CdIn2HfO4 (space group P-3m1)
functional: PBE+D3(BJ)
remark: doubtful
DOS(E_F): 0.204 states/eV per atom

α-Fe2O3
functional: LAK
remark: doubtful: the run may have ended in a false, metastable or unconverged electronic or spin state
max. atomic spin moment m_s: 4.071 μB
experiment: ordered moment 4.9 μB (α, for Fe, 4.2 K)

AlV2C MAX phase (space group P63/mmc, hexagonal), -2% biaxial strain in the (0001) plane
functional: GGA-PBE
average DOS within approximately ±0.2 eV of the Fermi level: 0.550 states/eV per atom
elastic strain energy: 11.37 meV atom⁻¹
mean in-plane stress (negative in compression): -7.603 GPa

CuZr (space group Pm-3m)
functional: GGA-PBE
remark: doubtful
max. atomic spin moment m_s: 0.110 μB

TiGe3O8 (space group Pmmm, orthorhombic), on the lattice of SnGe3O8
functional: HSE
computed E_g^dir: 2.454 eV

TaHfO4 (space group Cmmm, orthorhombic)
functional: MACE-MPA-0 (machine-learned potential)
G_VRH: 63.85 GPa
Hill-averaged Young's modulus: 174.8 GPa
energy difference ΔE with respect to the R-3m phase: -86.02 meV atom⁻¹
Poisson's ratio ν_H in the Hill approximation: 0.369
longitudinal wave velocity of the polycrystalline aggregate: 5.699 km s⁻¹
polycrystalline transverse sound velocity: 2.595 km s⁻¹

Cd4MgS4Se (space group R3m, rhombohedral)
functional: PET-OMat-S (machine-learned potential)
bulk modulus: 51 GPa

TiZrHf2N4 (space group Cmmm, orthorhombic)
functional: GGA-PBEsol
formation energy from the elements: -1.89 eV per atom

ReNbS2Se2 (space group R3m, rhombohedral), +1% biaxial strain in the (0001) plane
functional: LDA (VWN)
remark: doubtful: the average over energy may be far from the value at the Fermi level itself, and can even change the other way
average DOS within approximately ±0.2 eV of the Fermi level: 0.661 states/eV per atom

Mo4AlS8 (space group F-43m)
functional: SevenNet-l3i5 (machine-learned potential)
mean atomic volume: 18.2 Å3/atom
experiment: volume 17.65 Å³/atom (diffraction)

ReMoTe4 (space group P-6m2, hexagonal), at 1.5 GPa
functional: HSEsol
computed VBM–CBM gap: 0.00 eV

Ga2TeSe (space group R3m, rhombohedral), at 2 GPa
functional: HSEsol
computed VBM–CBM gap: 0.68 eV
experiment: GaTe0.5Se0.5 (alloy, monoclinic, C2/m): band gap 1.8 eV (nanostructure, photoluminescence)

GaInSeTe (space group R3m, rhombohedral), +1.5% biaxial strain in the (0001) plane
functional: PET-OMAD-S+D3(BJ) (machine-learned potential)
mean atomic volume: 27.9 Å3/atom

Si3Ge2Sn (space group P3m1), -0.5% biaxial strain in the (0001) plane
functional: DFT-LDA
remark: without LO-TO splitting
highest Γ-point phonon frequency: 476 cm⁻¹

NiFe3B4 (space group Pmn21, orthorhombic), +0.75% biaxial strain in the (100) plane
functional: GGA-PBEsol
a: 2.923 Å
unit-cell edge length b: 10.69 Å
c lattice constant: 3.978 Å
density: 7.199 g/cm^3
avg. NN distance r_NN: 1.946 Å
shortest bond length from B to its first coordination sphere: 1.781 Å

In3GaSe4 (space group Cm), +3.6% uniaxial strain along [010], other dimensions held
functional: PET-OMat-S+D3(BJ) (machine-learned potential)
lowest ω_opt(Γ) (< 0 if imaginary): 38.48 cm⁻¹

InAlSc2N4 (space group Imma, orthorhombic), at 6 GPa
functional: PET-OMat-S (machine-learned potential)
mean atomic volume: 10.9 Å3/atom

SnCs2GeCl6 (space group P4/mmm, tetragonal)
functional: PET-MAD-S 1.6 (machine-learned potential)
lowest ω_opt(Γ) (< 0 if imaginary): -163.2 cm⁻¹

CaO, +2% biaxial strain in the (001) plane
functional: PBEsol+D4
remark: without LO-TO splitting
highest Γ-point phonon frequency: 309 cm⁻¹
experiment: unstrained CaO (Fm-3m): highest zone-centre phonon 311 cm⁻¹

SnSTe, sheet, -0.5% biaxial strain in its plane
functional: GGA-PBE
remark: doubtful
average DOS within approximately ±0.2 eV of the Fermi level: 0.251 states/eV per atom

SnGe7 (space group P3m1, trigonal)
functional: GFN1-xTB (tight binding)
G_VRH: 25.44 GPa
Hill-averaged Young's modulus: 67.75 GPa
single-crystal elastic constant C11: 98.81 GPa
single-crystal elastic constant C12: 53.25 GPa
single-crystal elastic constant C13: 44.67 GPa
single-crystal elastic constant C33: 120.9 GPa

AlGaSc2N4 (space group Cm, monoclinic)
functional: CHGNet 0.3.0 (machine-learned potential)
mean atomic volume: 10.4 Å3/atom

sinoite (Si2N2O)
functional: GGA-PBE
formation energy from the elements: -1.61 eV per atom
experiment: formation enthalpy -925 kJ/mol (sinoite, 298.15 K)

Mg2Cd6S3Se5 (space group Cm), -1% biaxial strain in the (001) plane
functional: GGA-PBE
hole eff. mass (directional harmonic avg.): 0.348 mₑ
elastic strain energy: 1.324 meV atom⁻¹
mean in-plane stress (negative in compression): -0.666 GPa

beta-Ga
functional: WC
average DOS within approximately ±0.2 eV of the Fermi level: 0.363 states/eV per atom

CsCl-type AlCo
functional: CHGNet 0.3.0 (machine-learned potential)
longitudinal wave velocity of the polycrystalline aggregate: 6.311 km s⁻¹
polycrystalline transverse sound velocity: 3.012 km s⁻¹
Θ_D (elastic): 445.2 K
experiment: Debye temperature 630 K (calorimetric, adiabatic low-temperature calorimetry)

Al6Cu2Mo2Ta (space group Cm, monoclinic)
functional: BLYP
remark: doubtful: it includes the strain energy of another functional's geometry
formation energy from the elements: -0.14 eV per atom

Zr3HfO8 (space group I-42m, tetragonal)
functional: r²SCAN
computed VBM–CBM gap: 4.73 eV

4H-Ag (space group P63/mmc, hexagonal), +1.5% uniaxial strain along [1-100], other dimensions held
functional: SCC-DFTB (tight binding)
average DOS within approximately ±0.2 eV of the Fermi level: 0.349 states/eV per atom
average band velocity magnitude at E_F: 11.25 10⁵ m/s
elastic strain energy: 1.808 meV atom⁻¹
stress along the uniaxial loading direction (positive for tension): 1.957 GPa

Ti2SrCaO6 (space group Pmm2, orthorhombic)
functional: MACE-MPA-0 (machine-learned potential)
mean atomic volume: 12.2 Å3/atom

BiNaTe2 (space group P4/mmm, tetragonal)
functional: GGA-PBE
mean atomic volume: 32.3 Å3/atom

BiBaLi (space group P-6m2, hexagonal)
functional: MACE-MPA-0 (machine-learned potential)
mean atomic volume: 34.6 Å3/atom